compound; space group; system; experimental value; functional; remark; result
As3Au8Sb; Amm2; -; -; PBE+D3(BJ)+SOC; -; density of states within about 0.4 eV of the Fermi level 0.431 states/eV per atom
mercury indium gallium telluride HgInGaTe4; I-4; -; -; DFT-PBE; -; "hole mass (harmonic mean over directions) 0.164 m_e; shear modulus (Hill average) 12.82 GPa; Young's modulus (Hill average) 32.28 GPa; elastic constant C11 33.01 GPa; elastic constant C12 13.20 GPa"
In2AsSb; P-4m2; -; -; DFT-r2SCAN; -; formation energy -0.3 eV per atom
HfSSe7Zr3; P3m1; -; -; HSE06@PBE; -; calculated smallest direct gap 1.893 eV
mercury zinc sulfide HgZnS2; Cm; -3% uniaxial strain along [010]; -; DFT-r2SCAN; -; calculated band gap 0.8 eV
FeGeSi; Fmmm; +1.5% biaxial strain in the (001) plane; -; MACE-MPA-0 (machine-learned potential); -; volume 14 Å³ per atom
calcium gallium nitride Ca6GaN5; P63/mcm; -; -; r²SCAN+D3(BJ); -; bulk modulus 81 GPa
SnO; -; sheet, +0.8% uniaxial strain in its plane, at right angles to a shortest lattice vector; -; RPBE; -; ionization potential 5.2 eV
AuLi intermetallic; P63/mmc; on the lattice of AuSn; -; DFT-PBEsol; -; "mean distance to the nearest neighbour 2.812 Å; mean distance from the Li site to its 6 nearest neighbours 2.859 Å"
In2NbSbO8; Cm; -; -; r²SCAN+D3(BJ); -; "mean electronic relative permittivity 3.995; long-wavelength refractive index (mean over directions) 1.999"
GeO4Si; P2; -1% uniaxial strain along [001]; -; mBJ; -; mean electron effective mass 0.63 electron masses
CdS; P63mc; -; CdS (wurtzite, P63mc): static permittivity 8.7 (298 K, clamped); DFT-PBEsol; doubtful; static dielectric constant 10
BrISn; -; nanosheet, on the lattice of PbBrI; -; PW91; -; mean electron effective mass 0.30 electron masses
Si6GeC5; P31m; +2% biaxial strain in the (0001) plane, other dimensions held; -; HSE06@PBE; -; calculated band gap 2.2 eV
Ba2BiNbO6; P4/mmm; -; -; DFT-r2SCAN; doubtful: it includes the strain energy of another functional's geometry; formation energy -2.6 eV per atom
MgS3Se3Zn5; Pm; -; -; DFT-PBEsol; -; formation energy -0.8 eV per atom
rhombohedral graphite (C); -; -; volume 8.74 Å³/atom (diffraction); r²SCAN+rVV10; -; volume 9 Å³ per atom
TaMnNiAl; F-43m; -; -; DFT-r2SCAN; -; "density of states within about 0.2 eV of the Fermi level 0.695 states/eV per atom; mean Fermi velocity 3.111 10⁵ m/s"
hcp Cu; -; at 3 GPa; -; GFN1-xTB (tight binding); -; lowest optical phonon at the zone centre (negative if imaginary) 72.60 cm⁻¹
HfZrS4; -; sheet, -3% biaxial strain in its plane; -; DFT-PBE; -; electron affinity 5.4 eV
lead cadmium telluride PbCdTe2; Pmn21; -; -; DFT (LDA); doubtful; hole mass (harmonic mean over directions) 0.376 m_e
CuGaOTe; P3m1; -; -; PBE+U; -; "density of states within about 0.2 eV of the Fermi level 0.443 states/eV per atom; mean Fermi velocity 4.640 10⁵ m/s"
ZrSnSe4; P-3m1; -; -; DFT (LDA); doubtful: the gap is so narrow that the bands may be crossed or inverted; calculated smallest direct gap 0.783 eV
yttrium scandium indium nitride Y2ScInN4; Pmmm; -; -; DFT-PBEsol; doubtful: it includes the strain energy of another functional's geometry; formation energy -1.3 eV per atom